Simulation summary

ZnBeTe2 [No. 115], +1.5% biaxial strain in the (001) plane / HSE06@PBE / calculated Eg (direct) 2.728 eV
OsO2F4 [No. 169] / HSE06+D3(BJ) / calculated Eg (direct) 3.855 eV
ordered In0.25Al0.75As0.5P0.5 [No. 156], -0.5% uniaxial strain along [11-20] / HSE06 hybrid DFT / calculated Eg (direct) 2.405 eV / hole effective mass (harmonic mean over directions) 0.327 m_0 / strain energy per atom 0.205 meV/atom / tension-positive uniaxial stress -0.576 GPa
alpha-lead monoxide, -2% uniaxial strain along [100] / HSE06 hybrid DFT / calculated Eg (direct) 3.293 eV / hole effective mass (harmonic mean over directions) 1.630 m_0 [lab value: unstrained PbO (P4/nmm): smallest direct gap = 2.84 eV (300 K, optical absorption)]
GeSiCSn [No. 24], +2% uniaxial strain along [010], other dimensions held / mBEEF / calculated Eg (direct) 1.113 eV
In2ScYN4 [No. 160] / HSE06 hybrid DFT / calculated Eg (direct) 2.147 eV
B4SbAs3 [No. 215] / r²SCAN+D4 / calculated Eg (direct) 1.295 eV
silver metasilicate [No. 19], +1.6% uniaxial strain along [010], other dimensions held / HSE06 hybrid DFT / calculated Eg (direct) 2.085 eV
Ag2AsOF5 [No. 44], +2% biaxial strain in the (001) plane / PBEsol+D3 / calculated Eg (direct) 1.479 eV
fergusonite LaNbO4 [C2/c] / HSE06 hybrid DFT / calculated Eg (direct) 5.529 eV [lab value: band gap = 4.35 eV (monoclinic fergusonite, powder, UV-vis diffuse reflectance)]
GeSb2Te4 [R3m], -1.2% uniaxial strain along [11-20] / mTASK / calculated Eg (direct) 0.155 eV
MoTa2O8 [No. 35], at 15 GPa / DFT-LDA / calculated Eg (direct) 1.760 eV
Pb6S5Se [No. 12] / TPSS / calculated Eg (direct) 0.425 eV
NbTlOBr4 [No. 5] / B1WC / calculated Eg (direct) 2.257 eV
8H-zinc sulphide [No. 186] / HSE06 hybrid DFT / calculated Eg (direct) 3.323 eV [lab value: band gap = 3.83 eV (8H)]
Ca2OSe [No. 129] / TPSS / calculated Eg (direct) 2.554 eV